Computed values

| compound | symmetry | system | method | remark | result | lab value |
|---|---|---|---|---|---|---|
| orthorhombic NbMoCSi | Pmm2, orthorhombic | - | PBEsol | - | DOS near EF (about ±0.4 eV) 0.657 states/eV per atom; total energy with respect to the P3m1 configuration with 14% unlike-atom pairs 9.917 meV per atom | - |
| orthorhombic YScAlN3 | Imm2, orthorhombic | - | SCAN | doubtful | electron effective mass 0.33 m_e | - |
| orthorhombic Cd3F2Br2Cl2 | Fmmm, orthorhombic | - | PBEsol | - | theoretical direct gap Eg,dir 2.136 eV | - |
| PtSi4 | P4/nbm | -4.5% uniaxial strain along [100], other dimensions held | PBE | doubtful | strain energy 20.39 meV per atom | - |
| rhombohedral LuGa2AlO6 | R3, rhombohedral | - | SevenNet-l3i5 (machine-learned potential) | - | ΔEf -2.54 eV atom⁻¹ | - |
| ZnHgSeTe | Pmm2 | +1.5% biaxial strain in the (001) plane | PBE | - | maximum first-shell bond length around tellurium 2.843 angstrom; strain along the (001) plane normal -1.898 % | - |
| ZrTiO4 | I-4m2 | -1.5% uniaxial strain along [001] | CHGNet 0.3.0 (machine-learned potential) | - | strain energy 1.001 meV per atom; uniaxial stress (+ tensile, − compressive) -1.596 GPa | - |
| orthorhombic PbGeO4 | Cmmm, orthorhombic | - | MACE-MPA-0 (machine-learned potential) | - | lowest ω_opt(Γ) (< 0 if imaginary) 93.01 cm⁻¹ | - |
| orthorhombic W2MoSi6 | C222, orthorhombic | - | PBEsol | - | incompressibility 230 GPa | - |
| rhombohedral ordered InSe0.5S0.5 | R3m, rhombohedral | - | PBE+D3(BJ) | - | theoretical direct gap Eg,dir 0.446 eV | - |
| orthorhombic Ta3Mn3Sb2 | Pmm2, orthorhombic | (010)-plane biaxial strain: -1.2% | PBE | - | unit cell dimension a 5.015 angstrom; b 5.248 angstrom; cell length c 4.984 angstrom; calculated density 12.04 g cm⁻³; mean NN distance 2.582 angstrom; shortest Sb nearest-neighbour distance 2.738 angstrom | - |
| TiW | Cmmm | +1.5% uniaxial strain along [010] | PBE | - | DOS near EF (about ±0.2 eV) 1.386 states/eV per atom; avg. Fermi velocity vF 3.981 10⁵ m/s; strain energy 2.430 meV per atom; uniaxial stress (+ tensile, − compressive) 3.228 GPa | - |
| ZrSnSe4 | P-3m1 | -1.2% biaxial strain in the (0001) plane | MACE-MPA-0+D3(BJ) (machine-learned potential) | - | strain energy 2.842 meV per atom; ⟨σ∥⟩ (tension positive) -1.557 GPa | - |
| TiNbO4 | Pca21 | -3.6% biaxial strain in the (100) plane | r2SCAN | - | DOS near EF (about ±0.4 eV) 0.390 states/eV per atom; degree of spin polarisation around EF 62.63 %; largest atomic spin magnetic moment 0.445 Bohr magnetons | - |
| tetragonal AlInMnNi | P4/mmm, tetragonal | - | WC | - | DOS near EF (about ±0.2 eV) 0.590 states/eV per atom; degree of spin polarisation around EF -0.62 %; largest atomic spin magnetic moment 2.740 Bohr magnetons | - |
| Si2CGe | R3m | +1.5% uniaxial strain along [0001] | r2SCAN+rVV10 | - | volume 15.1 Å³/atom | - |
| monoclinic EuMoB3 | P21/m, monoclinic | - | PBE+U | - | ΔEf -0.33 eV atom⁻¹ | - |
| trigonal ordered W0.5Mo0.5STe | P3m1, trigonal | at 6 GPa | rev-vdW-DF2 | - | theoretical band gap 0.00 eV | - |
| rhombohedral MnCdTe2 | R3m, rhombohedral | - | PBEsol | not the ground state | theoretical band gap 0.16 eV | MnCdTe2 (alloy, F-43m): band gap = 2.2 eV (293 K, optical absorption edge) |
| tetragonal Ba2ZrPbO6 | P4/mmm, tetragonal | (001)-plane biaxial strain: +2.4% | SevenNet-l3i5 (machine-learned potential) | - | strain energy 14.36 meV per atom; ⟨σ∥⟩ (tension positive) 5.742 GPa | - |
| orthorhombic TaW3Si8 | Pmmm, orthorhombic | +3% biaxial (001) strain at constant perpendicular cell length | PBE | - | mean NN distance 2.637 angstrom; shortest W nearest-neighbour distance 2.654 angstrom; maximum first-shell bond length around tungsten 2.702 angstrom | - |
| tetragonal Ti3Ag5 | P4/mmm, tetragonal | in the Ti3Pd5 lattice | PBEsol | - | DOS near EF (about ±0.2 eV) 0.934 states/eV per atom; degree of spin polarisation around EF -4.93 %; largest atomic spin magnetic moment 0.163 Bohr magnetons | - |
| tetragonal Sr2TiTaO6 | I4/m, tetragonal | - | PBEsol | - | DOS near EF (about ±0.2 eV) 0.215 states/eV per atom | - |
| rhombohedral Y3AlO6 | R3, rhombohedral | - | PBE | doubtful: it includes the strain energy of another functional's geometry | ΔEf -3.31 eV atom⁻¹ | - |